Computed values

DFT (r2SCAN) predicts that LaKI$_{4}$ (space group P2/c) has a heat of formation of -1.72 eV per atom.
revTPSS predicts that L12 TaRh3 (space group Pm-3m) has a total magnetic moment per atom of 0.00 μ_B/atom.
DFT (r2SCAN) predicts that Zr$_{8}$C$_{5}$ (space group R$\bar{3}$m) has an energy width of the hyperbolic regime of 0.00 eV, a C* value in CIELAB colour space of 6, a perceptual lightness L* of 70, a CIELAB red–green component of 4, a CIE b* of 4 and a minimum principal-axis plasma energy ħω_p,min of 2.00 eV.
DFT (r2SCAN) predicts that a (10$\bar{1}$1) slab of Na$_{2}$Sb$_{4}$O$_{11}$ (space group R$\bar{3}$c) (remark: may be polar) has a surface energy σ of 1.38 J/m².
DFT (r2SCAN) predicts that a (101) slab of MoWSi$_{4}$ (space group P4/mmm) has an E$_{vac}$ − E$_{F}$ of 5.10 eV.
G0W0 with spin-orbit coupling predicts that MgZnSe2 (space group P-4m2) has a calculated band-gap energy of 3.39 eV.
r²SCAN+rVV10 gives BiAgOS (space group P4/nmm) a density of 8.63 g/cm3, an energy relative to competing phases of 8 meV atom⁻¹ and a cohesive energy per atom of 3.66 eV per atom.
hybrid DFT (HSE06) predicts that SrTeO$_{3}$ (strontium tellurite) (space group P2$_{1}$/c) has a total magnetic moment per atom of 0.00 μ_B/atom.
When CdSe (P63mc) is measured, the volume is 28.05 Å³/atom (diffraction). DFT (r2SCAN) predicts that zincblende cadmium selenide (space group F$\bar{4}$3m) has a cell volume per atom of 28.8 Å3/atom.
r²SCAN+U predicts that V$_{6}$O$_{13}$ (hexavanadium tridecaoxide) (space group C2/m) has a compression modulus of 177 GPa.
DFT (r2SCAN) predicts that a (001) slab of Pt$_{7}$Mn$_{3}$ (space group C2/m) has an E$_{vac}$ − E$_{F}$ of 4.76 eV.
DFT (r2SCAN) predicts that YCo9Si2 (space group I41/amd) has a TD-DFT optical penetration depth δ$_{p}$ at λ = 30.4 nm of 17.8 nm, a TD-DFT optical penetration depth δ$_{p}$ at λ = 58.4 nm of 9.7 nm, a TDDFT reflectance at 30.4 nm of 1.24 % and a TDDFT reflectance at 58.4 nm of 10.3 %.
DFT (r2SCAN) gives a (010) slab of Mn$_{7}$P$_{6}$O$_{24}$ (space group P$\bar{1}$) a surface energy σ of 0.58 J/m².
DFT (r2SCAN) predicts that Y6MnBi2 (space group P-62m, hexagonal) has a cell volume per atom of 29.2 Å3/atom.
DFT (r2SCAN) gives Al4As2O9 (space group Pbam) a density of 3.95 g/cm3, an energy relative to competing phases of -3 meV atom⁻¹ and a cohesive energy per atom of 5.68 eV per atom.
r²SCANh predicts that CdAg$_{2}$SiTeSe$_{3}$ (space group Cm) (remark: without LO-TO splitting) has a highest phonon wavenumber at q = 0 (without LO–TO splitting) of 409 cm⁻¹.
DFT (r2SCAN) predicts that WY$_{3}$O$_{7}$ (space group C222$_{1}$) has a density of 6.51 g/cm3, an energy relative to competing phases of 52 meV atom⁻¹ and a cohesive energy per atom of 7.05 eV per atom.
DFT (r2SCAN) predicts that a (021) slab of Fe$_{4}$Sr$_{4}$O$_{11}$ (space group Cmmm) has a surface energy σ of 1.16 J/m².
vdW-DF3-opt2 predicts that Ba$_{4}$O$_{3}$ (space group R$\bar{3}$m) has a heat of formation of -2.32 eV per atom.
hybrid DFT (HSE06) predicts that In$_{2}$Cu$_{2}$Te$_{3}$S (space group C2) has a heat of formation of -0.46 eV per atom.
DFT (r2SCAN) predicts that ZnZr$_{3}$O (space group Cmcm) has a relative spread of the superconducting gap over the Fermi surface (r2SCAN, with any SOC correction) of 30 %, a clean-limit London penetration depth of 69.6 nm, a r2SCAN superconducting coherence length in the clean limit, including any spin-orbit correction of 249 nm, an electron–phonon coupling constant times mean square phonon energy (r2SCAN, including any spin–orbit correction) of 229 meV² and an α²F-weighted log-average phonon energy from r2SCAN, including any correction for SOC of 17.4 meV.
r²SCAN+U gives BaGa$_{2}$O$_{9}$P$_{2}$ (space group C2) a cell volume per atom of 13.2 Å3/atom.
DFT (r2SCAN) gives ZrHf$_{3}$N (space group Cm) a compression modulus of 137 GPa.
Boltzmann equation in r²SCAN+rVV10, with Ga's mass set to 114.8 predicts that SnGa$_{2}$Te (space group I$\bar{4}$2d) (temperature: 300, mass of: Ga, mass: 114.8) has a directionally averaged κ$_{L}$ at 300 K from the r2SCAN phonon BTE with one element's mass altered of 6.87 W/m-K, a largest eigenvalue of κ$_{lat}$ (r2SCAN, phonon BTE, T = 300 K, one element's mass altered) of 7.22 W/m-K, a lattice thermal conductivity along the least conductive direction at 300 K (BTE, r2SCAN, one element's atomic mass modified) of 6.16 W/m-K, a r2SCAN-BTE phonon thermal conductivity anisotropy factor (highest/lowest direction) at 300 K after changing the atomic mass of one element of 1.17, an isotopically pure average lattice thermal conductivity at 300 K (r2SCAN, BTE, one element's mass changed) of 6.98 W/m-K and a r²SCAN BTE mode-averaged phonon linewidth normalized by frequency at 300 K with mass substitution on one element of 1.31 %.
DFT (r2SCAN) gives SnSi2O6 (space group C2/c) a heat of formation of -2.56 eV per atom.
DFT (r2SCAN) predicts that a ($\bar{1}$11) slab of PdNi$_{7}$Ge$_{8}$ (space group P$\bar{1}$) (non-spin-polarized) has an E$_{vac}$ − E$_{F}$ of 4.64 eV.
DFT (r2SCAN) predicts that eta-phase (Ni$_{2}$Nb$_{3}$Si) has a total magnetic moment per atom of 0.00 μ_B/atom.
anisotropic Eliashberg theory in r²SCAN gives Zn$_{16}$RhLa$_{2}$ (space group R3m) a T$_{c}$ (anisotropic Eliashberg, r2SCAN, any SOC correction included) of 1.2 K.
DFT (r2SCAN) gives WLa$_{6}$O$_{12}$ (space group R$\bar{3}$) an optical dielectric constant calculated with r2SCAN of 4.39.
DFT (r2SCAN) gives AlMoSi (space group P3$_{2}$12) a heat of formation of -0.41 eV per atom.
r²SCAN, with independent particles predicts that C15 Laves phase Rh$_{2}$Ba has an extinction coefficient k of the film at 365 nm of 2.40 and a film refractive index at 365 nm of 2.78.
Measurements on CuV2O6 (P-1) find an ordered moment of 0.7 μB (triclinic, for Cu, 0 K, powder neutron diffraction with NMR extrapolation). DFT-PBEsol predicts that CuV2O6 (space group P-1) has a largest local moment of 0.55 Bohr magnetons, a μ_0M_s of 0.00 T and a ferromagnetic stabilization energy relative to the lowest competing magnetic order of -1 meV per magnetic atom.